Q: What does rVV10 give for Ge3Bi2Te6 [#160] (-0.75% strain applied along the [11-20] axis)?
A: The volume is 32 Å³/atom.
As measured, unstrained Ge3Bi2Te6 (R3m) has a volume of 28.37 Å³/atom (diffraction).

Task: estimate the DFT-r2SCAN result for 1:2 ordered perovskite Ba3NiNb2O9 (-1.5% strain applied along the [11-20] axis).
Answer: volume 13 Å³/atom

Q: What does rVV10 give for C8H12S4 [#2] (3 GPa)?
A: The volume is 9 Å³/atom.

Q: What does PET-MAD-S 1.6 (machine-learned potential) give for IrCu3Al3 [R3m]?
A: The volume is 14 Å³/atom.

Q: What does CHGNet 0.3.0 (machine-learned potential) give for Sr3NiN2O [#123] (biaxial ε_∥ = -0.75%, (001) plane)?
A: The volume is 18 Å³/atom.

Q: What does DFT-r2SCAN give for AgSbAs [#198] (1 GPa)?
A: The volume is 23 Å³/atom.

Q: What does PET-MAD-S 1.6 (machine-learned potential) give for Cu4AgSn [#12] (remark: doubtful: it relaxed to a cell whose proportions differ from the given one's by over 8%)?
A: The volume is 14 Å³/atom.

Q: What does DFT-r2SCAN give for Co7Ni [Fm-3m]?
A: The volume is 11 Å³/atom.

Task: estimate the DFT-r2SCAN result for In5AlP5Sb [#156] (-1% strain applied along the [1-100] axis).
Answer: volume 26 Å³/atom

Q: What does DFT-r2SCAN give for Ag8Li [#164] (-1.5% strain applied along the [0001] axis)?
A: The volume is 17 Å³/atom.

Task: estimate the PET-MAD-S 1.6 (machine-learned potential) result for La3CuZrS7 [#173] (biaxial ε_∥ = -2.4%, (10-10) plane) (remark: doubtful).
Answer: volume 23 Å³/atom

Q: What does r2SCAN+rVV10 give for CrGeF4 [#15] (3 GPa)?
A: The volume is 13 Å³/atom.

Task: estimate the DFT-PBEsol result for η2-AlCu [#12] (biaxial ε_∥ = +0.75%, (001) plane).
Answer: volume 14 Å³/atom
When unstrained AlCu (C2/m) is measured, the volume is 14.03 Å³/atom (diffraction).

Task: estimate the MACE-MPA-0 (machine-learned potential) result for ordered TaW0.25Mo0.75 [#47].
Answer: volume 17 Å³/atom

Q: What does DFT-r2SCAN give for La3FeSn [#99]?
A: The volume is 29 Å³/atom.

Task: estimate the r2SCAN+D3(BJ) result for In4Te2SeS [#160].
Answer: volume 32 Å³/atom

Task: estimate the PET-OMAD-S (machine-learned potential) result for In5N3As2 [#139] (3 GPa).
Answer: volume 17 Å³/atom

Q: What does PET-OMat-S (machine-learned potential) give for PbHfS3 [R3c] (-2.4% biaxial strain in the (0001) plane)?
A: The volume is 24 Å³/atom.
In the lab, unstrained PbHfS3 (Pnma) shows a volume of 23.40 Å³/atom (diffraction).

Q: What does PET-OMat-S (machine-learned potential) give for SnGe4SiN8 [#82]?
A: The volume is 12 Å³/atom.

Task: estimate the DFT-HSE06 result for NbAg5Zn4 [#123].
Answer: volume 16 Å³/atom

Task: estimate the DFT-r2SCAN result for VMo5ZrN7 [R3m] (remark: doubtful).
Answer: volume 10 Å³/atom

Task: estimate the PET-OMat-S (machine-learned potential) result for Fe2Pt2Ni3 [#65] (+0.5% strain applied along the [100] axis).
Answer: volume 12 Å³/atom

Task: estimate the SevenNet-l3i5 (machine-learned potential) result for LaCuO3 [R-3c] (-2% uniaxial strain along [0001]).
Answer: volume 12 Å³/atom
Experimentally, unstrained LaCuO3 (R-3c) has a volume of 11.54 Å³/atom (diffraction).

Task: estimate the MACE-MPA-0 (machine-learned potential) result for PtI2Br [C2/c] (+1% biaxial strain in the (001) plane).
Answer: volume 36 Å³/atom